Computed values

SnHf₂SiO₈ in #35 was studied in SevenNet-0+D3(BJ) (machine-learned potential) (remark: without LO-TO splitting), where its highest Γ-point phonon frequency equals 813 cm⁻¹. Within PET-OMat-S (machine-learned potential), GeSi₃C₃Sn in #156 (remark: without LO-TO splitting) is found to have a highest Γ-point phonon frequency of 796 cm⁻¹. 3C-SiC in #216 ((001) biaxial strain, ε = +2%) was studied in DFT (PBE) (remark: without LO-TO splitting), where its highest Γ-point phonon frequency equals 754 cm⁻¹. As measured, unstrained SiC (3C (zinc blende), F-43m) has a highest zone-centre phonon of 797.5 cm⁻¹ (292 K, FTIR reflectance). Within DFT (PBE), tetragonal HfO₂ (-3% equibiaxial strain in (110), other strain components zero) (remark: without LO-TO splitting) is found to have a highest Γ-point phonon frequency of 696 cm⁻¹. In the lab, unstrained HfO2 (monoclinic, P21/c) shows a highest zone-centre phonon of 774 cm⁻¹ (highest Raman-active mode, Raman spectroscopy).